Computed values

CuF₄ in Fdd2, no. 43
functional: r²SCAN+rVV10
atomic volume: 10.8 Å^3/atom

BPt₃Tm in P4mm, no. 99
functional: PBE
mass per unit volume: 16.04 g/cm^3
decomposition energy (negative if stable): -54 meV atom⁻¹
electronic DOS g(EF): 0.17 per eV per atom

Co₃H in P6₃22, no. 182
functional: r²SCAN
E_form: 0.06 eV atom⁻¹

BaO₄Tm₂ in Fd-3m, no. 227
functional: r²SCAN+rVV10
E_form: -3.69 eV atom⁻¹

PaPt₂ in I4/mmm, no. 139
functional: r²SCAN
E_form: -1.03 eV atom⁻¹

GeHMnNd in P4/nmm, no. 129
functional: r²SCAN
E_form: -0.74 eV atom⁻¹

AlCu₃Ga₄O₁₂ in R3, no. 146
functional: r²SCAN
remark: the magnetic order is undecided
net magnetization: 0.10 μB per atom

ordered Ge₀.₅Si₀.₅F₄ in Amm2, no. 38
functional: r²SCAN+D4
E_form: -2.97 eV atom⁻¹

O₇P₂V in Cm, no. 8
functional: PBE
net magnetization: 0.00 μB per atom

CsCl-type PuRu in Pm-3m, no. 221
functional: PBE
E_form: -0.12 eV atom⁻¹

Pt₄Rh₄Sb in I4/mmm, no. 139
functional: r²SCAN
mass per unit volume: 16.16 g/cm^3
decomposition energy (negative if stable): 34 meV atom⁻¹
cohesive energy (E_coh): 5.33 eV atom⁻¹
electronic DOS g(EF): 0.96 per eV per atom

O₅Ti₄ in I4/m, no. 87
functional: r²SCAN+U
modulus of rigidity: 100 GPa
E-modulus: 253 GPa

P₄RuSi₄ in C2, no. 5
functional: r²SCAN
E_form: -0.33 eV atom⁻¹

U2BC in C2/m
functional: PBE
E_form: -0.25 eV atom⁻¹

BeCa₂Sb₂ in Ibam, no. 72
functional: r²SCAN+rVV10
atomic volume: 26.2 Å^3/atom

Cs2RhO3 in Immm
functional: r²SCAN+rVV10
E_form: -1.22 eV atom⁻¹

Cl₈I₃Sb in P-1, no. 2
functional: r²SCAN+rVV10
atomic volume: 31.1 Å^3/atom
experiment: volume 31.29 Å³/atom (diffraction)

Bi(OH)F2 in P1
functional: an optimally tuned hybrid with spin-orbit coupling
calculated band gap Eg: 5.86 eV

CuSb₃Zr₂ in P-4m2, no. 115, compare: mixture
functional: PBEsol
volume calculated with the PBEsol functional: 21.39 Å^3/atom
E_form at the PBEsol level: -0.517 eV atom⁻¹
experiment: volume 22.51 Å³/atom (diffraction)

K₂MoO₃S in C2/m, no. 12
functional: r²SCAN
net magnetization: 0.00 μB per atom

BrHeLi in P6₃mc, no. 186
functional: r²SCAN+rVV10
E_form: -1.07 eV atom⁻¹

CoFeF6 in P21/c, transition: Néel
functional: r²SCAN linear response, mean field
Néel temperature in the mean-field approximation (linear response): 593 K

BBeLiN₂ in P2/m, no. 10
functional: r²SCAN
net magnetization: 0.00 μB per atom

F₃LiNi in R3c, no. 161
functional: r²SCAN
E_form: -2.61 eV atom⁻¹